DFT results

We ran r²SCAN on blue gold (AuIn2) and found that its atomic volume is 23.7 Å³ per atom. As measured, it has a volume of 22.91 Å³/atom (diffraction).
We ran LDA on Ti2Hf2CN3 in Imm2 and found that its computed bandgap is 0.00 eV.
When Ti3Pd3GeSi2 in P-62m is calculated with PET-OMat-S (machine-learned potential), the compression modulus is 155 GPa.
We ran optB88-vdW on Sc6Pt4AlGa in C2/m and found that its computed bandgap is 0.00 eV.
When Sc2InAlN4 in C2/m is calculated with PBEsol on HSE06 bands+SOC (remark: doubtful), the p-type carrier mobility at room temperature (orientational average) is 82.21 cm² V⁻¹ s⁻¹ and the mean transverse hole mobility μh (⊥ loading axis, T = 300 K) is 47.24 cm² V⁻¹ s⁻¹.
We ran PET-MAD-S 1.6 (machine-learned potential) on Na2SrAsF in P4/mmm and found that its GH is 33.50 GPa, its modulus of elasticity (Hill average) is 79.76 GPa, its elastic tensor component C11 is 101.3 GPa, its elastic tensor component C12 is 18.68 GPa, its elastic tensor component C13 is 16.22 GPa and its elastic tensor component C33 is 83.78 GPa.
We ran r²SCAN on CsRb2MgBr5 in Immm (biaxial ε∥ = -0.75%, (100) plane) and found that its minimum optical phonon frequency ω_min at the Γ point (imaginary modes negative) is 38.60 cm⁻¹, its average ε∞ is 2.671 and its orientationally averaged refractive index in the long-wavelength limit is 1.634.
When rock-salt HfN in Fm-3m (+3.6% shear strain between [001] and [110]) is calculated with r²SCAN, the average nearest-neighbour interatomic distance is 2.263 Å, the minimum distance from Hf to its nearest neighbors is 2.263 Å and the longest Hf–X distance (X = first-shell neighbor) is 2.263 Å.
When NaAgYInI6 in R3 (-2% biaxial strain in the (0001) plane) is calculated with r²SCAN (remark: without LO-TO splitting), the top zone-centre optical mode is 162 cm⁻¹.
We ran GGA-PBEsol on BaCd2AgSi in I4mm and found that its ab-plane ρ × λ is 18.51 10⁻¹⁶ Ω m², its ρλ along the c-axis is 15.54 10⁻¹⁶ Ω m², its ν (Hill average) is 0.287, its longitudinal wave velocity of the polycrystalline aggregate is 3.770 km/s, its transverse acoustic velocity vT in polycrystalline form is 2.062 km/s and its Debye temperature (elastic) is 237.9 K.
When MgHg3S2Te2 in Amm2 is calculated with PET-OMAD-S (machine-learned potential) (remark: without LO-TO splitting), the top zone-centre optical mode is 304 cm⁻¹.
When ZrAuIn in F-43m is calculated with GAM, the atomic volume is 24.0 Å³ per atom.
We ran PET-MAD-S 1.6 (machine-learned potential) on SrNiSeO6 in P312 (at 6 GPa) and found that its atomic volume is 11.8 Å³ per atom.
When LaRh2PtB in P4/mmm is calculated with r2SCAN+rVV10, the atomic volume is 15.7 Å³ per atom.
We ran r²SCAN on CrB-type NbB in Cmcm (+4.5% biaxial strain in the (010) plane) and found that its minimum optical phonon frequency ω_min at the Γ point (imaginary modes negative) is 182.8 cm⁻¹.
When Ca3Hf2PbO9 in P-3m1 is calculated with r²SCAN, the crystal density is 6.512 g/cm³, the average nearest-neighbour interatomic distance is 2.148 Å, the cell parameter a is 5.777 Å, the cell length c is 7.308 Å and the average distance from the Ca site to its 12 nearest neighbors is 2.896 Å.
When Ag4CuAl5 in P4/mmm is calculated with PET-OMat-S (machine-learned potential), the minimum optical phonon frequency ω_min at the Γ point (imaginary modes negative) is 17.38 cm⁻¹.
When Sr2PbO4 in P21/m is calculated with AM05, the formation energy from the elements is -1.94 eV atom⁻¹. Measurements on Sr2PbO4 (Pbam) find a formation enthalpy of -1565 kJ/mol (powder, 298.15 K, isoperibol solution calorimetry in 6M HCl).
When Y2MnV3Al4C2 in Fmmm is calculated with GGA-PBEsol (remark: not the ground state), the longitudinal wave velocity of the polycrystalline aggregate is 7.036 km/s, the transverse acoustic velocity vT in polycrystalline form is 4.015 km/s and the Debye temperature (elastic) is 537.9 K.
We ran GGA-PBEsol on Cr2Mn3Al in P4/mmm (at 20 GPa) and found that its minimum optical phonon frequency ω_min at the Γ point (imaginary modes negative) is 147.3 cm⁻¹.
When TaOs2In in Fm-3m is calculated with OFR2, the atomic volume is 16.0 Å³ per atom.
We ran r²SCAN on Mn2OsSi in Pmmm (biaxial ε∥ = -1.2%, (100) plane) (remark: doubtful) and found that its electronic DOS in a window of about ±0.2 eV centered on the Fermi energy is 0.420 states/eV per atom, its mean magnitude of the group velocity on the Fermi surface is 2.960 10⁵ m/s, its spin polarization near the Fermi level is 98.97 %, its largest local spin magnetic moment μ_spin is 3.310 μB, its strain energy Es is 4.414 meV/atom and its average in-plane stress (σxx + σyy)/2 (tensile > 0) is -4.649 GPa.
We ran GGA-PBEsol on ZrNbAs in I4/mmm (+1.6% biaxial strain in the (001) plane, other dimensions held) and found that its minimum optical phonon frequency ω_min at the Γ point (imaginary modes negative) is 107.8 cm⁻¹.
We ran GGA-PBEsol on VMo3Cu4Al4 in I4mm (at 16 GPa) and found that its computed bandgap is 0.00 eV.
When Sr2TaNbF14 in Pm is calculated with r²SCAN, the formation energy from the elements is -3.78 eV atom⁻¹.
When Cd5Se3Te2 in Imm2 (+1.6% biaxial strain in the (010) plane, other dimensions held) is calculated with PET-OMAD-S+D3(BJ) (machine-learned potential), the minimum optical phonon frequency ω_min at the Γ point (imaginary modes negative) is 27.71 cm⁻¹.
We ran GGA-PBEsol on MgY4Se7 in Cm (remark: doubtful) and found that its average ε∞ is 8.624 and its orientationally averaged refractive index in the long-wavelength limit is 2.937.
We ran GGA-PBEsol on NaAg4Cl5 in I4/mmm and found that its minimum optical phonon frequency ω_min at the Γ point (imaginary modes negative) is 20.69 cm⁻¹, its average ε∞ is 4.840, its orientationally averaged refractive index in the long-wavelength limit is 2.200 and its linear birefringence (e-ray index minus o-ray index) is -0.029.
We ran PET-MAD-S 1.6+D3(BJ) (machine-learned potential) on ordered AlP0.25As0.75 in P-4m2 (biaxial ε∥ = +2%, (001) plane) and found that its atomic volume is 22.4 Å³ per atom.
We ran HSE on Cu2HgTiSe4 in I-42m and found that its computed minimum direct energy gap is 1.207 eV and its hole conductivity effective mass (directional harmonic mean) is 0.567 m0.
We ran HSE on GdGa3O6 in R3 (uniaxially strained by -2.4% along [0001]) and found that its total magnetic moment per atom is 0.70 μB per atom.
We ran r²SCAN on GaInNAs in Pmn21 and found that its electronic DOS in a window of about ±0.2 eV centered on the Fermi energy is 0.015 states/eV per atom.